Calculated properties

When orthorhombic CaTiO3 (Amm2, No. 38) is calculated with PBEsol, the cell volume per atom is 12 Å3/atom. In the lab, CaTiO3 (Pnma) shows a volume of 11.18 Å³/atom (298 K, diffraction).

We ran PBEsol on B1 MgS (+2.25% (111) biaxial strain, out-of-plane dimension fixed) (remark: without LO-TO splitting) and found that its highest-frequency Γ mode without LO–TO splitting is 213 cm-1. When unstrained MgS (Fm-3m) is measured, the highest zone-centre phonon is 240 cm⁻¹ (infrared spectroscopy).

We ran r2SCAN on trigonal In5BN6 (P3m1, No. 156) and found that its volumetric mass density is 6.534 g/cc, its nearest-neighbor distance averaged over all atoms is 2.012 Å, its length of lattice vector a is 3.436 Å, its c-axis lattice parameter is 16.63 Å and its average In-site bond length (4 nearest neighbors) is 2.137 Å.

We ran MACE-MPA-0 (machine-learned potential) on rhombohedral Pb4S3Se (R-3m, No. 166) (at p = 1.5 GPa) and found that its cell volume per atom is 27 Å3/atom.

We ran LDA on orthorhombic RuCu3Al8 (C222, No. 21) (+1% (010) biaxial strain) and found that its cell volume per atom is 15 Å3/atom.

When tetragonal LaRhAs (I4_1md, No. 109) (+3% [110] uniaxial strain) is calculated with SCAN, the calculated energy gap is 0.0 eV.

We ran WC on HTlO2 (Pa-3) and found that its calculated energy gap is 0.0 eV.

When cubic Ir3HgN (Pm-3m, No. 221) is calculated with PET-OMat-S (machine-learned potential), the enthalpy of formation is 0.7 eV per atom.

We ran LDA on trigonal GaInN2 (P3m1, No. 156) and found that its calculated energy gap is 0.4 eV. Experimentally, In0.5Ga0.5N (alloy, wurtzite, P63mc) has a band gap of 1.75 eV (film, 295 K, optical absorption).

When orthorhombic Ga2PAs (Pmn2_1, No. 31) (+1% (001) biaxial strain) is calculated with r2SCAN, the min. optical phonon freq. at Γ (imag. as negative) is 80.21 cm-1, the ε_∞ (isotropic average) is 10.48 and the static refractive index n(0) averaged over directions is 3.237.

We ran WC on trigonal BiGa2N3 (P3m1, No. 156) (remark: doubtful: it includes the strain energy of another functional's geometry) and found that its enthalpy of formation is -0.2 eV per atom.

When Sc3In2N5 (R-3m) is calculated with PET-OMAD-S+D3(BJ) (machine-learned potential), the shear modulus (VRH average) is 130.2 GPa, the VRH Young's modulus is 320.5 GPa, the c11 is 390.6 GPa, the c12 is 111.8 GPa, the c13 is 102.1 GPa and the c33 is 375.7 GPa.

We ran PBEsol on tetragonal LaYTi2O6 (P4/mmm, No. 123) (at p = 1.5 GPa) and found that its mean density of states in a window of roughly ±0.2 eV centred on E_F is 0.390 states/eV per atom.

When HfWO5 (Cc) is calculated with PBE, the average Hf-site bond length (6 nearest neighbors) is 2.123 Å.

When hexagonal ScB5N6 (P-62m, No. 189) is calculated with rev-vdW-DF2, the CBM effective mass is 0.66 m₀.

When Cs2Sn2Cl3Br3 (Cm) is calculated with PBE (remark: doubtful: the gap is so narrow that the bands may be crossed or inverted), the calculated energy gap is 0.1 eV. In experiments on CsSnCl1.5Br1.5 (alloy, Pm-3m), the band gap is 2.26 eV (diffuse reflectance).

We ran MACE-MPA-0 (machine-learned potential) on cubic Zn4TeO7 (F-43m, No. 216) (remark: without LO-TO splitting) and found that its highest-frequency Γ mode without LO–TO splitting is 624 cm-1.

When trigonal CdCuO2 (P3m1, No. 156) is calculated with PBEsol, the enthalpy of formation is -0.7 eV per atom.

When cubic Si3Ge5 (P-43m, No. 215) is calculated with PBEsol, the enthalpy of formation is 0.0 eV per atom.

When Ru2GeSi (Fm-3m) is calculated with rev-vdW-DF2, the calculated energy gap is 0.0 eV. In the lab, RuSi0.5Ge0.5 (alloy, P213) shows a band gap of 0.2 eV (electrical transport).

We ran LDA on hexagonal InGaTe2 (P6_3mc, No. 186) and found that its cell volume per atom is 31 Å3/atom.

We ran PBEsol on CsCl-type AlRu and found that its volumetric mass density is 8.069 g/cc, its nearest-neighbor distance averaged over all atoms is 2.577 Å, its length of lattice vector a is 2.976 Å and its average Al-site bond length (8 nearest neighbors) is 2.577 Å. In the lab, it shows a density of 7.95 g/cm³ (B2) and a = 2.992 Å (diffraction).

When tetragonal NiRu (P4/mmm, No. 123) is calculated with PBEsol, the mean density of states in a window of roughly ±0.2 eV centred on E_F is 1.305 states/eV per atom and the mean Fermi speed is 3.895 10⁵ m/s.

When monoclinic TiSnSe4 (P2/m, No. 10) (at p = 4 GPa) is calculated with PBE+D3(BJ), the mean density of states in a window of roughly ±0.2 eV centred on E_F is 0.277 states/eV per atom.